{"formula": "TiZrGeSe6", "sg": "R3", "xc": "rVV10", "calculated band gap [eV]": 0.0}
{"formula": "AlB3N4", "sg": "P-4m2", "case": "biaxially strained by +2.4% in the (001) plane", "xc": "LDA", "energy relative to the unstrained cell [meV/atom]": 16.57, "mean in-plane stress, positive in tension [GPa]": 15.62}
{"formula": "Hf2NbC3", "sg": "P-3m1", "xc": "MS-B86bl", "energy of formation [eV/atom]": -0.9}
{"formula": "ZrNb3O6", "sg": "R-3", "xc": "SevenNet-0 (machine-learned potential)", "elastic constant C44 [GPa]": 54.41, "Poisson's ratio (Hill average)": 0.337, "longitudinal speed of sound in a polycrystal [km/s]": 5.795, "transverse speed of sound in a polycrystal [km/s]": 2.872, "elastic Debye temperature [K]": 393.8}
{"formula": "InB2P3", "sg": "P3m1", "xc": "HSE", "energy of formation [eV/atom]": -0.1}
{"formula": "MgCu2SiSe4", "sg": "Pmn21", "xc": "vdW-DF3-opt1", "volume [Å³/atom]": 22, "expt.": "volume 21.98 Å³/atom (293 K, diffraction)"}
{"formula": "CaGe", "sg": "Cmcm", "case": "biaxially strained by -3% in the (001) plane", "xc": "r²SCAN", "density of states within about 0.2 eV of the Fermi level [states/eV per atom]": 0.335, "mean Fermi velocity [10⁵ m/s]": 4.105, "energy relative to the unstrained cell [meV/atom]": 16.90, "mean in-plane stress, positive in tension [GPa]": -3.885}
{"formula": "ordered In0.5Al0.5Sb0.25As0.75", "sg": "P-4m2", "case": "uniaxial ε_[001] = +1.5%, ε⊥ = 0", "xc": "r²SCAN", "energy relative to the unstrained cell [meV/atom]": 1.665, "uniaxial stress, positive in tension [GPa]": 1.310}
{"formula": "Mg2Si", "sg": "Fm-3m", "case": "+2.4% uniaxial strain along [001]", "xc": "HSE", "lowest optical phonon at the zone centre (negative if imaginary) [cm⁻¹]": 242.0}
{"formula": "NiCu7", "sg": "Fm-3m", "case": "lattice parameters set to PdCu7 values", "xc": "LDA", "density of states within about 0.2 eV of the Fermi level [states/eV per atom]": 0.338, "largest spin moment on one atom [μB]": 0.000}
{"formula": "Pd3Mg", "sg": "R-3m", "xc": "AM05", "volume [Å³/atom]": 15}
{"formula": "SrPbP", "sg": "P4/nmm", "case": "at p = 3 GPa", "xc": "r²SCAN", "remark": "without LO-TO splitting", "top optical phonon [cm-1]": 341}
{"formula": "SrAg2S2", "sg": "P-3m1", "xc": "GW (G₀W₀@r2SCAN)", "calculated band gap [eV]": 1.9}
{"formula": "TaW2MoAs4", "sg": "Pmm2", "xc": "r²SCAN", "density [g/cm³]": 11.91, "mean distance to the nearest neighbour [Å]": 2.560, "lattice constant a [Å]": 3.355, "lattice constant b [Å]": 6.733, "lattice constant c [Å]": 5.826, "mean distance from the As site to its 6 nearest neighbours [Å]": 2.568}
{"formula": "MgRh5", "sg": "R32", "case": "biaxially strained by +1.2% in the (0001) plane", "xc": "GGA-PBEsol", "volume [Å³/atom]": 14}
{"formula": "ScSF", "sg": "P4/nmm", "case": "lattice parameters set to YSF values", "xc": "GGA-PBEsol", "remark": "doubtful", "static permittivity": 71}